Simulation summary

Crystal, Space group, System, lab value, Method, Remark, Result
TiTaIr2, P4/mmm, -, -, PET-OMat-S (machine-learned potential), -, Hill shear modulus 93.58 GPa; polycrystalline Young's modulus (Hill) 248.6 GPa; elastic modulus C11 400.2 GPa; elastic modulus C12 137.4 GPa; elastic modulus C13 183.5 GPa; elastic modulus C33 362.9 GPa
pyrite-type PtSb2, Pa-3, -, -, PBE, -, DOS near EF (about ±0.4 eV) 0.207 states/eV per atom
WGe, P-6m2, -, -, LDA, -, DOS near EF (about ±0.2 eV) 0.298 states/eV per atom; average Fermi velocity 4.921 10⁵ m/s
cubic BAs, F-43m, -3% biaxial strain in the (001) plane, -, PBE, -, harmonic average of the effective mass of holes over crystal directions 0.226 m0; ΔE vs. the undeformed cell 26.16 meV per atom; average in-plane stress (σxx + σyy)/2 (tensile > 0) -10.16 GPa
Ru2CuAl, I-4m2, -, -, PBEsol, -, E_f -0.08 eV per atom
NaTl-type GaLi, -, ε_biax = -3% in the (001) plane, -, r2SCAN, -, lowest optical phonon frequency at Γ (imaginary shown as negative) 181.8 cm-1
W2Ag, P-3m1, -, -, EAM (force field), -, average volume per atom 17.0 A^3/atom
c-boron nitride, -, -, -, LDA, -, harmonic average of the effective mass of holes over crystal directions 0.527 m0
CuScO2, R-3m, on the lattice of CuInO2, -, WC, doubtful, harmonic average of the effective mass of holes over crystal directions 1.047 m0
pyrite ferrous disulfide, Pa-3, -, "highest zone-centre phonon 430 cm⁻¹ (pyrite, cubic, single crystal, 300 K, micro-Raman)", PBEsol, without LO-TO splitting, maximum zone-center phonon frequency (no LO-TO splitting) 441 cm-1
scheelite-type CaMoO4, I41/a, -, "shear modulus 39.9 GPa (powellite, single crystal, 298 K, isotropic average), Young's modulus 103 GPa, C11 145 GPa (tetragonal, single crystal, 298 K), C12 66 GPa (tetragonal 4/m, single crystal), C13 44.6 GPa (single crystal), C33 126 GPa (single crystal, 293 K)", PET-OMAD-S (machine-learned potential), -, Hill shear modulus 35.17 GPa; polycrystalline Young's modulus (Hill) 92.19 GPa; elastic modulus C11 140.9 GPa; elastic modulus C12 66.16 GPa; elastic modulus C13 49.28 GPa; elastic modulus C33 124.1 GPa
lanthanum(III) hydride (LaH3), Fm-3m, -, -, LDA, -, average volume per atom 10.2 A^3/atom
NaN3, R-3m, at 2.5 GPa, -, PBEsol+D3(BJ), -, harmonic average of the effective mass of holes over crystal directions 2.001 m0
Ru2LaP2, I4/mmm, keeping the LaRu2Si2 lattice, -, PBEsol, -, average distance from each atom to its closest neighbor 2.556 Å; average nearest-neighbor distance at the 4-coordinate P site 2.385 Å
ZnMg3O4, Pm-3m, "under biaxial strain of -3% in the (001) plane, other dimensions fixed", -, PBEsol+D3(BJ), doubtful, harmonic average of the effective mass of holes over crystal directions 0.850 m0
gallium(III) antimonide-I, -, -, -, r2SCAN+rVV10, -, average volume per atom 28.5 A^3/atom
antimony thiophosphate (SbPS4), I-4, -, -, PET-MAD-S 1.6 (machine-learned potential), -, lowest optical phonon frequency at Γ (imaginary shown as negative) -29.22 cm-1
Zr2HfN3, P-3m1, -, -, PBE, -, DOS near EF (about ±0.2 eV) 0.314 states/eV per atom
Zn2MgO3, I-4m2, -, -, RPBE+D3, -, average volume per atom 12.4 A^3/atom
wurtzite AlN, P63mc, -, "AlN (F-43m): highest zone-centre phonon 646 cm⁻¹ (film, infrared spectroscopic ellipsometry)", revTPSS, without LO-TO splitting, maximum zone-center phonon frequency (no LO-TO splitting) 716 cm-1
delafossite LaCuO2, R-3m, -, -, vdW-DF-cx, doubtful, harmonic average of the effective mass of holes over crystal directions 1.919 m0
Pt, Fm-3m, +2.4% biaxial strain in the (001) plane, -, GFN1-xTB (tight binding), -, ΔE vs. the undeformed cell 0.050 meV per atom; average in-plane stress (σxx + σyy)/2 (tensile > 0) 0.179 GPa
WSi3C4, P3m1, -, -, PBEsol, -, average volume per atom 10.9 A^3/atom
zinc-blende cadmium(II) selenide, F-43m, -, "band gap 1.7 eV (zincblende, 300 K)", HSEsol, -, calculated VBM–CBM gap 1.42 eV